Calculated properties

With rev-vdW-DF2, we obtain for Cl1 Ru1 Te1 (space group P-1) (P-1-ordered, unlike-pair fraction 54%) a cell volume per atom of 22.6 Å³/atom.

Calculations on Co3 Fe3 Ni5 Pd1 (space group Pmm2) (at 16 GPa) with DFT (PBEsol) yield an electronic density of states near the Fermi level (within about 0.4 eV) of 0.841 states/eV per atom, a spin polarization near the Fermi level of -38.88 % and a maximum site-projected spin moment of 2.723 μB.

With PET-MAD-S 1.6 (machine-learned potential), we obtain for Ge1 Se2 Sn1 (space group C2/m) (-2% uniaxial strain parallel to [0001]) a cell volume per atom of 24.7 Å³/atom.

Calculations on Ir1 Ni2 Si4 V2 (space group P3m1) with PBEsol+SOC yield a magnetic moment of 0.17 μB per atom.

Calculations on Au1 Cu2 Ga1 Sc4 (space group R-3m) with HSEsol yield an electronic density of states near the Fermi level (within about 0.2 eV) of 0.525 states/eV per atom.

Calculations on Ga2CrTeO8 (space group Cmmm) (-1.2% biaxial strain in the (001) plane) with TM yield a cell volume per atom of 10.2 Å³/atom.

Calculations on O6 S2 Zr1 (space group P-3m1) with SevenNet-l3i5+D3(BJ) (machine-learned potential) yield a cell volume per atom of 15.7 Å³/atom.

Calculations on Al1 Li2 (space group Immm) with r2SCAN meta-GGA yield an electronic density of states near the Fermi level (within about 0.4 eV) of 0.254 states/eV per atom.

With HSE06 hybrid DFT, we obtain for H5 In1 K2 (space group P4/mmm) a mass density of 2.276 g/cm^3, an average nearest-neighbour interatomic distance of 2.179 Å, a lattice constant a of 6.068 Å, a unit-cell parameter c of 3.925 Å and an avg. NN distance at the In site (6 neighbors) of 1.939 Å.

With DFT (PBEsol), we obtain for Hg4 S1 Te3 (space group P3m1) a cell volume per atom of 32.4 Å³/atom.

With rev-vdW-DF2, we obtain for S5 Sn3 Ta1 Te3 (space group P3m1) an electronic density of states near the Fermi level (within about 0.4 eV) of 0.587 states/eV per atom.

With HSE06+D3, we obtain for tetradymite-type Bi2Te2Se a lattice constant a of 4.290 Å, a unit-cell parameter c of 30.67 Å, a mass density of 7.667 g/cm^3, an average nearest-neighbour interatomic distance of 3.040 Å, a shortest Se–neighbor distance in the first coordination shell of 3.088 Å and a maximum distance from Se to its first-shell neighbors of 3.088 Å. Experimentally, it has a = 4.298 Å (tetradymite type) and a density of 8.08 g/cm³ (kawazulite, calculated from X-ray cell).

Calculations on Hg4 S1 Se3 (space group Amm2) with Stillinger-Weber (force field) yield a cell volume per atom of 27.3 Å³/atom.

With DFT (PBEsol), we obtain for CsMg3ZnPAs2 (space group Pmm2) a bulk modulus B_0 of 32 GPa.

With DFT (PBEsol), we obtain for Cu1 La3 Pb1 S7 (space group P63) (remark: without LO-TO splitting) a highest optical phonon frequency at Γ of 341 cm^-1.

With DFT (PBEsol), we obtain for CrCu2ZnN (space group P4/mmm) a heat of formation of 0.08 eV/atom.

With DFT (PBEsol), we obtain for As2 Ba1 O8 V1 (space group C2/m) (at 10 GPa) a magnetic moment of 0.08 μB per atom.

With PET-OMat-S (machine-learned potential), we obtain for Mn1 Ti4 (space group I4/m) a cell volume per atom of 15.7 Å³/atom.

Calculations on orthorhombic bismuth selenide with DFT (PBEsol) yield a theoretical minimum vertical band gap of 0.909 eV. In experiments on Bi2Se3 (rhombohedral tetradymite, R-3m), the band gap is 0.22 eV (10 K, luminescence).

Calculations on Ag2 Ba1 Ge1 S3 Se1 (space group P21) with r2SCAN meta-GGA yield a cell volume per atom of 24.7 Å³/atom.

With HSE06 hybrid DFT, we obtain for Al2 Ga4 In1 Sb7 (space group R3m) ((0001) in-plane biaxial strain of -1.5%) a theoretical minimum vertical band gap of 0.712 eV.

With DFT (PBEsol), we obtain for Al1 Ga1 Se3 Te1 Zn1 (space group P1) a cell volume per atom of 25.2 Å³/atom.

With r2SCAN meta-GGA, we obtain for Al1 Co8 Nb1 Ti2 (space group Fmmm) ((001) in-plane biaxial strain of +1%) a lattice constant a of 6.970 Å, a b of 7.389 Å, a unit-cell parameter c of 21.98 Å, a mass density of 8.063 g/cm^3, an average nearest-neighbour interatomic distance of 2.478 Å and a shortest Nb–neighbor distance in the first coordination shell of 2.448 Å.

With MACE-MPA-0 (machine-learned potential), we obtain for Co8 Fe2 Ta1 W1 (space group P-4m2) a C44 of 115.1 GPa, a Hill-averaged Poisson ratio of 0.316, a v_L (polycrystal) of 5.992 km/s, a transverse acoustic velocity v_T in polycrystalline form of 3.107 km/s and a Debye temperature (elastic) of 452.3 K.